[DFT (r2SCAN)] Ge5Si11 (P1): enthalpy of formation = 0.0 eV per atom
[r²SCAN+rVV10] triclinic Ca₂P₂O₇·2H₂O: volume per atom = 11 Å³/atom [experiment: volume 11.17 Å³/atom (diffraction)]
[DFT (r2SCAN)] Lu₃Fe₂Si₃ (Cmcm): maximum on-site magnetic moment = 2.04 μB, magnetic polarization J = 0.00 T, unsigned degree of spin polarisation at EF = 0.00 %, energy by which FM order is favored over the best competing order = -93 meV per magnetic atom
[DFT (r2SCAN)] LiCa₃RuO₆ (R3̄c): net spin moment = 0.0 Bohr magnetons per atom
[DFT (r2SCAN)] Fe₂Pt (I4/mmm): G-modulus = 33 GPa, E-modulus = 95 GPa
[r²SCAN+U] CuMg₂IrO₆ (P2₁/c): enthalpy of formation = -1.7 eV per atom
[hybrid DFT (HSE06)] CuInTeS (Cc): net spin moment = 0.0 Bohr magnetons per atom
[r²SCAN+U] Ba₂MnTiO₆ (R3̄m): G-modulus = 78 GPa, E-modulus = 198 GPa
[DFT (r2SCAN)] Sc₄AsS₃ (I4/mmm): net spin moment = 0.0 Bohr magnetons per atom
[DFT (r2SCAN)] YTiB4 (P6/mmm): volume per atom = 10 Å³/atom
[DFT (r2SCAN)] CuAlGeTe₄ (I4̄): enthalpy of formation = -0.3 eV per atom
[DFT (r2SCAN)] Ni3Sn-type Ti₃In(202̄1) slab: work function = 4.1 eV
[r²SCAN+U] KFeP₂O₇ (P2₁/c): net spin moment = 0.0 Bohr magnetons per atom
[DFT (r2SCAN)] YCuAl (P6̄2m): net spin moment = 0.0 Bohr magnetons per atom
[DFT (r2SCAN)] Ni₂O(PO₄) (Pnma): enthalpy of formation = -1.7 eV per atom
[DFT (r2SCAN)] CaAg₂O₄ (I4₁/a): ρ_calc = 5.99 g/cm³, energy relative to competing phases = -61 meV per atom, cohesion energy = 3.85 eV per atom
[hybrid DFT (HSE06)] CoTeO3 (Pnma): calculated smallest direct gap = 3.86 eV, ρ_calc = 6.44 g/cm³
[DFT (r2SCAN)] Be₂TeSe (I4̄2d): enthalpy of formation = -0.7 eV per atom
[DFT (r2SCAN)] YHf₃N₄ (P6₃/mmc): B0 = 242 GPa
[DFT (r2SCAN)] CuMnO2 (C2/m): enthalpy of formation = -1.5 eV per atom
[DFT (r2SCAN)] FeIr₄Al₅ (P4/mmm): B0 = 243 GPa
[DFT (r2SCAN)] Ti₅NbC₅(131) slab (Cm): E_surf = 2.0 J/m²
[DFT (r2SCAN)] Rb₇O₃F (Cmcm): volume per atom = 27 Å³/atom
[DFT (r2SCAN)] Ni₂Rh₇(101̄0) slab (P3̄1m): work function = 4.5 eV